## NbC (niobium carbide) in F$\bar{4}$3m, (1 1 0) facet, 10.2 Å film
PBEsol results
surface formation energy: 2.20 J/m2
experiment: NbC (Fm-3m): mean surface energy 2.35 J/m²

## defect chalcopyrite Al$_2$CdTe$_4$ in I$\bar{4}$
LDA results
calculated largest gap near E$_F$: 1.595 eV
calculated energy of the lowest unoccupied state relative to the highest occupied state: 1.595 eV

## Ge$_5$Si$_2$C$_5$ in Pm, neutral V$_\text{Si}$ defect (3-fold site), 24-atom cell
PBEsol results
DOS within ~0.4 eV of E$_F$: 0.163 states/eV per atom

## ordered Sn$_{0.375}$Si$_{0.125}$Ge$_{0.5}$ in P3m1, neutral Ge$_\text{Si}$ defect, 32-atom cell, from the pure elements
r²SCAN+rVV10 results
remark: doubtful: it includes the strain energy of another functional's geometry
formation energy: -0.19 eV

## Ta$_2$W intermetallic in Fmmm, (1 0 0) facet, 9.7 Å film
LDA results
workfunction: 3.61 eV

## zirconium iron telluride (Zr$_6$FeTe$_2$) in P$\bar{6}$2m
LDA results
volume: 20.0 Å³/atom

## scandium indium aluminum nitride (ScInAlN$_3$) in P3m1, neutral V$_\text{Al}$ defect, 24-atom cell
r2SCAN results
remark: doubtful: the moment doesn't fit the electron count, so bands are partly filled on this k-mesh
total spin magnetic moment of the cell: 2.366 Bohr magnetons
max. atomic spin moment m$_s$: 0.208 Bohr magnetons

## vanadium nickel telluride (VNi$_3$Te$_8$) in C2/m, two-dimensional (2D) nanosheet, 2 layers
rVV10 results
⟨d$_{NN}$⟩: 2.622 Å
vertical distance between the top and bottom atoms: 9.036 Å
mean interlayer d-spacing: 5.740 Å

## ordered CuS$_{0.5}$Se$_{0.5}$ in P3m1, neutral V$_\text{S}$ defect (site 1 of 3), 36-atom cell
PBE results
DOS within ~0.4 eV of E$_F$: 0.414 states/eV per atom

## ordered GeSe$_{0.75}$Te$_{0.25}$ in Cmc2$_1$
rev-vdW-DF2 results
lattice parameter along the a axis: 7.967 Å
b lattice parameter: 8.869 Å
unit cell dimension c: 11.27 Å
density: 5.462 g/cc
⟨d$_{NN}$⟩: 2.608 Å
mean interlayer d-spacing: 5.637 Å

## Ga$_2$AlIn$_3$P$_2$As$_4$ in C222
WC results
remark: doubtful: it includes the strain energy of another functional's geometry
enthalpy of mixing ΔH$_{mix}$ from the P2 end members In$_3$Ga$_3$P$_2$As$_4$ and In$_3$Al$_3$P$_2$As$_4$: 4.464 meV atom⁻¹

## lanthanum nickel silicide (LaNiSi) in I4$_1$md, (1 1 0) facet, 4.4 Å film
PBEsol results
calculated electronic band gap: 0.00 eV
experiment: bulk LaNiSi (I41md): band gap 0 eV (a metal, no gap)

## indium gallium aluminum arsenide (InGa$_2$Al$_2$As$_5$) in Cm, (0 1 0) facet, 6.2 Å film
PBE+D3(BJ) results
remark: doubtful: it includes the strain energy of another functional's geometry
surface formation energy: 0.84 J/m2

## 1T-hafnium diselenide in P$\bar{3}$m1, two-dimensional (2D) nanosheet, 4 layers
PBE0@PBE results
calculated electronic band gap: 1.78 eV
experiment: bulk HfSe2 (CdI2-type layered hexagonal, P-3m1): band gap 1.22 eV (single crystal, 300 K, optical absorption)

## FeSi-type chromium monosilicide, (0 0 1) facet, 6.8 Å film
PET-OMat-S (machine-learned potential) results
surface formation energy: 2.16 J/m2

## indium copper oxide (InCu$_3$O$_2$) in R$\bar{3}$m, (0001) facet, 9.8 Å film
PBE+U results
electron affinity χ: 3.99 eV